## Ni8Al (space group I4/mmm)
HSE06 results
remark: doubtful
formation energy: -0.2 eV/atom

## L10 CoPt (space group P4/mmm)
PBEsol results
volume: 13 Å³/atom
expt.: volume 13.34 Å³/atom (diffraction)

## Zr2TeSe (space group P21/m)
PBEsol results
volume: 21 Å³/atom

## Zr-In compound Zr3In (space group P6_3/mmc), lattice fixed to that of Ti3In
PBEsol results
calculated band gap: 0.0 eV

## MnCN2 (space group P-6m2)
SevenNet-l3i5 (machine-learned potential) results
volume: 12 Å³/atom

## CaCdAs (calcium cadmium arsenide) (space group C2/m)
r2SCAN results
electron effective mass: 0.29 m_e

## Ti-Ag compound Ti3Ag (space group Pm-3m)
EAM (force field) results
lowest optical phonon at the zone centre (negative if imaginary): 142.7 cm⁻¹

## BiFeO3 (space group P4mm), +3% uniaxial strain along [100]
r2SCAN+rVV10 results
volume: 13 Å³/atom
expt.: unstrained BiFeO3 (R3c): volume 12.36 Å³/atom (296 K, diffraction)